DFT results

| Compound | Space group | System | Method | Remark | Result | measured |
|---|---|---|---|---|---|---|
| Ni2Pd | P-3m1 | - | r²SCAN | - | lattice constant a 2.612 Å; lattice constant c 12.46 Å; density 10.09 g/cm³; mean distance to the nearest neighbour 2.499 Å; shortest distance between two atoms 2.445 Å | - |
| Pb5SSe3Te | I4mm | - | r²SCAN | - | lattice constant a 4.394 Å; lattice constant c 31.46 Å | - |
| Al3In3As4Sb2 | Cm | neutral antimony vacancy (next to 4 Al), 36-atom cell, μ_i = μ_i(pure element) | r²SCAN | doubtful | formation energy 3.57 eV | - |
| tetragonal CuSrO2 | - | magnesium-on-strontium substitution, substitution level 1/8 | PBEsol+U | - | density of states within about 0.4 eV of the Fermi level 0.210 states/eV per atom | - |
| Co6Hf2ZrSi6 | Fmmm | Bi substituting for Si (site 2 of 2), 1 in 18 | r2SCAN+rVV10 | - | substitution energy 4.25 eV | - |
| Al2Cu2PdFeHf2 | Pmm2 | - | BEEF-vdW | - | density of states within about 0.4 eV of the Fermi level 0.515 states/eV per atom; largest spin moment on one atom 1.532 μB | - |
| AlTi4 | Imma | - | r²SCAN | - | density of states within about 0.2 eV of the Fermi level 1.114 states/eV per atom | - |
| Zn4HgSe2Te3 (11-20) | R3m | 6.3 Å thick layer | HISS | doubtful: it includes the strain energy of another functional's geometry | surface energy 0.27 J/m2 | - |
| β-dimagnesium silicide | - | indium-on-magnesium substitution, substitution level 1/16 | optB88-vdW | doubtful: it includes the strain energy of another functional's geometry | substitution energy 0.95 eV | - |
| CoAg2Ba2O2Se2 | I4/mmm | - | r²SCAN | - | density of states within about 0.4 eV of the Fermi level 0.067 states/eV per atom; spin polarisation near the Fermi level -39.41 %; largest spin moment on one atom 2.490 μB | ordered moment = 3.97 μB (for Co, 5 K, powder neutron diffraction) |
| BiInMg | F-43m | neutral native bismuth interstitial, 24-atom cell, μ_i = μ_i(pure element) | GGA-PBEsol | doubtful | formation energy 1.22 eV | - |
| Cd7ZnS6Se2 | P3m1 | neutral Se vacancy (next to 4 Cd), 48-atom cell, from the pure elements | r²SCAN | - | formation energy 2.75 eV | - |
| MoLi2NaO3F3 | R3 | - | LDA | - | volume 10.6 Å³/atom | - |
| Ni3Pt2Co | Cm | - | r²SCAN | - | lattice constant a 11.18 Å; lattice constant b 2.656 Å; lattice constant c 5.186 Å; density 13.82 g/cm³; mean distance to the nearest neighbour 2.541 Å; β of the conventional cell 102.7 ° | - |
| Pt2CoFe (110) | Pmmm | 6.5 Å thick layer | GGA-PBEsol | - | density of states within about 0.2 eV of the Fermi level 1.020 states/eV per atom; spin polarisation near the Fermi level -63.17 %; largest spin moment on one atom 3.039 μB | - |
| La6SbBiAs4 | C2 | - | vdW-DF2 | - | calculated band gap 0.00 eV | - |
| V3MgO4F4 | Pm | neutral oxygen vacancy (site 1 of 4), 24-atom supercell | HSE | - | calculated widest gap near the Fermi level 0.860 eV; calculated gap between filled and empty levels 0.860 eV; net spin moment of the cell 12 μB; largest spin moment on one atom 2.102 μB | - |
| CaYPd5Ge2 | P4/mmm | Al substituting for Ge, 1 in 8 | HSE | - | substitution energy -0.21 eV | - |
| ordered Sn0.75Ge0.25O2 | Immm | neutral germanium-on-tin antisite (site 1 of 2), 24-atom cell, μ_i = μ_i(pure element) | r²SCAN | doubtful | formation energy 0.65 eV | - |
| Cs2SrZn2Se4 | C2/m | (010) surface, 8.4 Å film | HSE | - | surface energy 0.41 J/m2 | - |
| Au7Pt | Fm-3m | neutral platinum vacancy, Au-rich limit, 32-atom supercell | r2SCAN+SOC | doubtful: it includes the strain energy of another functional's geometry | formation energy 0.81 eV | - |
| Ca2PbBr6 | P-31m | (10-11) surface, 9.0 Å film | PBEsol+D3 | - | ionization potential 6.86 eV | - |
| AlP3 | - | (10-11)-oriented film, about 10 Å thick, with gallium in place of the outermost aluminum | HISS | doubtful: this k-mesh is coarse for a metal | ionization potential 5.09 eV | - |
| OsTaSb (110) | F-43m | 8.7 Å thick layer | HSEsol | - | ionization potential 4.54 eV | - |
| Pd2Cu3Ga8 | Cmmm | (010) surface, 12.3 Å film | optPBE-vdW | doubtful | work function 4.60 eV | - |
| TeAs2 | P-3m1 | neutral arsenic vacancy (site 1 of 3), 63-atom supercell | rev-vdW-DF2 | - | calculated gap between filled and empty levels 0.000 eV | - |
| scheelite lutetium vanadate (101) | - | 4.5 Å thick layer | AM05 | doubtful: it includes the strain energy of another functional's geometry | surface energy 0.67 J/m2 | - |
| TaCo2 | Fd-3m | Re substituting for Ta, 1 in 8 | LDA | - | density of states within about 0.4 eV of the Fermi level 1.466 states/eV per atom; largest spin moment on one atom 0.001 μB | - |
| FePt | Pmma | - | HSE | - | calculated band gap 0.00 eV | FePt (P4/mmm): band gap = 0 eV (metallic, no gap) |
| BeHg2PbS4 | P-42m | - | r²SCAN | - | formation energy -0.42 eV/atom | - |
| NiV3Ta2 | R-3m | manganese-on-tantalum substitution, substitution level 1/8 | PET-OMat-S (machine-learned potential) | - | substitution energy 0.93 eV | - |
| NaFeAlH6 | P312 | neutral Fe vacancy, 72-atom cell | r2SCAN+rVV10 | doubtful: the run may have ended in a false, metastable or unconverged electronic or spin state | net spin moment of the cell 2 μB; largest spin moment on one atom 0.365 μB | - |